Simulation summary

At the HSE12s level, monoclinic Fr₂Zn₂Te₃(010) surface (C2/m, monoclinic) (11.2 Å thick) (remark: doubtful: the cell's symmetry or starting geometry may have kept it from a lower structure) shows a theoretical lowest direct band-gap energy E_dir of 2.140 eV.
At the DFT-LDA level, K2NiF4-type Ca₂SiO₄(100) surface (7.1 Å thick) shows a theoretical lowest direct band-gap energy E_dir of 3.763 eV.
According to HSE06 hybrid DFT, rhombohedral Pb₄CdSTe₄(11-20) surface (R-3m, rhombohedral) (4.4 Å thick) has a theoretical lowest direct band-gap energy E_dir of 1.961 eV.
At the r2SCAN meta-GGA level, monoclinic Li₅CuO₄(100) surface (C2/m, monoclinic) (8.9 Å thick) shows a theoretical lowest direct band-gap energy E_dir of 1.091 eV.
According to HSE12, the (010) surface of InAl4As3Sb2 (Cm) (6.3 Å film) has a theoretical lowest direct band-gap energy E_dir of 1.208 eV.
According to HSEsol, a (010) thin film of Ga₃Al₂NP₄ (film thickness ~8 Å, plane indexed on the ordered lattice) has a theoretical lowest direct band-gap energy E_dir of 2.294 eV.
At the HSE06 hybrid DFT level, monoclinic RbSnCl₃(100) surface (P2₁/m, monoclinic) (16.5 Å thick) shows a theoretical lowest direct band-gap energy E_dir of 4.204 eV.
According to HSE06 hybrid DFT, trigonal Pb₂Sn₄S₃Se₃(10-10) surface (P-3m1, trigonal) (3.6 Å thick) has a theoretical lowest direct band-gap energy E_dir of 1.147 eV.
At the r2SCAN+rVV10 level, monoclinic PbSn₅Se₆(010) surface (C2/m, monoclinic) (12.7 Å thick) shows a theoretical lowest direct band-gap energy E_dir of 0.820 eV.
In the lab, bulk CuAlTe2 (chalcopyrite, I-42d) shows a band gap of 2.06 eV (300 K). According to r2SCAN+D3(BJ), a two-dimensional crystal of monoclinic CuAlTe₂ (Pm, monoclinic) (thickness of 3 layers) has a theoretical lowest direct band-gap energy E_dir of 1.249 eV.
Experiment gives bulk CdTe (F-43m) a band gap of 1.56 eV (bulk). At the HLE17 level, orthorhombic CdTe(010) surface (Pbca, orthorhombic) (4.6 Å thick) shows a theoretical lowest direct band-gap energy E_dir of 2.713 eV.
According to rVV10, a two-dimensional crystal of monoclinic SnGeSTe (Pm, monoclinic) (layer count 1) has a theoretical lowest direct band-gap energy E_dir of 0.717 eV.
At the AM05 level, P4N6O (Pnnm) shows a theoretical lowest direct band-gap energy E_dir of 4.646 eV.
At the HISS level, the (010) surface of MgCdSSe (Pmc21) (14.4 Å film) shows a theoretical lowest direct band-gap energy E_dir of 3.161 eV.
According to HSE06 hybrid DFT, rhombohedral YScO₃(10-11) surface (R-3, rhombohedral) (9.1 Å thick) has a theoretical lowest direct band-gap energy E_dir of 4.272 eV.
According to HSE12, orthorhombic TlTaSe₃(010) surface (Pnma, orthorhombic) (7.2 Å thick) has a theoretical lowest direct band-gap energy E_dir of 2.637 eV.
According to HSE06 hybrid DFT, monoclinic Hf₂N₂O(010) surface (P2₁/m, monoclinic) (5.1 Å thick) has a theoretical lowest direct band-gap energy E_dir of 2.392 eV.
According to r2SCAN+SOC, monoclinic SrY₂F₈ (C2, monoclinic) has a theoretical lowest direct band-gap energy E_dir of 7.441 eV.
As measured, bulk LiZnAs (F-43m) has a band gap of 1.51 eV (300 K, optical absorption edge). At the HISS+SOC level, the (110) surface of half-Heusler LiZnAs (F-43m) (4.2 Å film) shows a theoretical lowest direct band-gap energy E_dir of 2.359 eV.
As measured, RuS2 (Pa-3) has a smallest direct gap of 1.85 eV. According to HSE06@PBE, laurite (RuS₂) has a theoretical lowest direct band-gap energy E_dir of 1.936 eV.
According to BEEF-vdW, orthorhombic SnPtO₄(100) surface (Cmmm, orthorhombic) (6.5 Å thick) has a theoretical lowest direct band-gap energy E_dir of 0.242 eV.
According to HSE06 hybrid DFT, a two-dimensional crystal of orthorhombic ScInTe₃ (Cmc2₁, orthorhombic) (layer count 1) has a theoretical lowest direct band-gap energy E_dir of 1.441 eV and a reciprocal of the direction-averaged inverse hole effective mass of 0.235 m_e.
At the HSE06+D3 level, a sheet of Li2PdBr6 (P-31m) (2 layers) shows a theoretical lowest direct band-gap energy E_dir of 2.378 eV.
At the HSE06 hybrid DFT level, monoclinic BaN₃Cl(010) surface (P2₁/m, monoclinic) (8.9 Å thick) shows a theoretical lowest direct band-gap energy E_dir of 5.435 eV.